{"compound": "orthorhombic IrCr₂SbO₈", "space_group": "Cmmm", "system": "ε_[001] = +0.75%, uniaxial", "method": "r2SCAN", "remark": "doubtful", "near-Fermi-level density of states (DOS, window half-width ≈ 0.4 eV) [states/eV per atom]": 0.206, "near-E_F spin polarization [%]": 84.05, "largest on-site spin moment [Bohr magnetons]": 2.656, "strain energy per atom [meV/atom]": 0.697, "σ_uniaxial (tensile > 0) [GPa]": 3.040}
{"compound": "tetragonal ScFeGe", "space_group": "I4/mmm", "system": "ferromagnetically ordered", "method": "LDA", "near-Fermi-level density of states (DOS, window half-width ≈ 0.4 eV) [states/eV per atom]": 0.644, "largest on-site spin moment [Bohr magnetons]": 0.000, "observed": "ScFeGe (P-62m): ordered moment = 0.53 μB (for Fe, at 4 K, by neutron diffraction, on a single crystal)"}
{"compound": "tetragonal Pt₄Au₂InGa", "space_group": "P4/mmm", "method": "BEEF-vdW", "near-Fermi-level density of states (DOS, window half-width ≈ 0.4 eV) [states/eV per atom]": 0.321}
{"compound": "tetragonal Ni₃PdPt₄Pb₄", "space_group": "I4mm", "method": "BLYP", "near-Fermi-level density of states (DOS, window half-width ≈ 0.4 eV) [states/eV per atom]": 0.798}
{"compound": "orthorhombic Cu₃AsTe₄", "space_group": "Pmn2₁", "method": "PBEsol", "near-Fermi-level density of states (DOS, window half-width ≈ 0.4 eV) [states/eV per atom]": 0.436}
{"compound": "tetragonal Ta₂V₂NbCr₇Mo₄", "space_group": "I4̄2m", "method": "r2SCAN", "near-Fermi-level density of states (DOS, window half-width ≈ 0.4 eV) [states/eV per atom]": 0.660}
{"compound": "triclinic C₁₂H₁₆Cl₂AuN₄O₂", "space_group": "P1̄", "system": "(001)-plane biaxial strain: -0.8%", "method": "r2SCAN", "remark": "doubtful: the average over energy may be far from the value at the Fermi level itself, and can even change the other way", "near-Fermi-level density of states (DOS, window half-width ≈ 0.4 eV) [states/eV per atom]": 0.073}
{"compound": "tetragonal Ti₂TaMo₅", "space_group": "P4₂/mmc", "method": "PBEsol", "near-Fermi-level density of states (DOS, window half-width ≈ 0.4 eV) [states/eV per atom]": 1.016}